{"formula": "KNa3H4S4", "sg": "P1", "xc": "evGW0@r²SCAN", "optical transition energy (median) [eV]": 10.66}
{"formula": "Mn3Al10", "sg": "P63/mmc", "xc": "HSE", "remark": "doubtful", "ΔHf [eV atom⁻¹]": -0.06}
{"formula": "SnLaSe", "sg": "No. 129", "xc": "GGA-PBEsol", "ΔHf [eV atom⁻¹]": -1.38}
{"formula": "(11-20) CuAu3 surface", "sg": "No. 166", "case": "8.5-Å-thick slab", "xc": "r²SCAN+SOC", "workfunction [eV]": 4.92}
{"formula": "Ir2CaB2", "sg": "No. 70", "xc": "r²SCAN", "ΔHf [eV atom⁻¹]": -0.78}
{"formula": "(10-10) Cu3Ni3Ti2 surface", "sg": "No. 155", "case": "5.9-Å-thick slab", "xc": "MACE-MPA-0 (machine-learned potential)", "surface formation energy [J/m2]": 1.78}
{"formula": "(11-20) V3HfC4 surface", "sg": "No. 166", "case": "4.5-Å-thick slab", "xc": "GGA-PBEsol", "surface formation energy [J/m2]": 3.46}
{"formula": "4H-lead iodide", "xc": "r²SCAN+rVV10", "computed band gap Eg [eV]": 2.61, "experiment": "PbI2 (P63mc): band gap = 2.44 eV (nanostructure, 27 nm, band-edge photoluminescence peak wavelength)"}
{"formula": "CdZnMg2TeSe3", "sg": "No. 8", "xc": "WC", "hole effective mass (harmonic mean over directions) [m_e]": 0.413}
{"formula": "MgV2Cl6", "sg": "C2/m", "case": "sheet, 1 layer", "xc": "SCAN+rVV10", "remark": "not the ground state", "magnetization M [μB/atom]": 0.67}
{"formula": "(100) Pd5Pt surface", "sg": "No. 12", "case": "9.0-Å-thick slab", "xc": "MACE-MPA-0 (machine-learned potential)", "surface formation energy [J/m2]": 1.42}
{"formula": "SnGe11", "sg": "R3", "case": "neutral Ge-on-Sn antisite, 48-atom cell, Sn-rich", "xc": "PET-MAD-S 1.6 (machine-learned potential)", "energy of formation [eV]": -0.18}